First-principles data

* L21 Co<sub>2</sub>GaMn, +4.5% [110] uniaxial strain: GGA-PBE net magnetic moment μ 1.02 μB/atom [expt.: unstrained Co2GaMn (L21 full Heusler (Cu2MnAl type), Fm-3m): saturation moment per atom 1.012 μB (magnetometry)]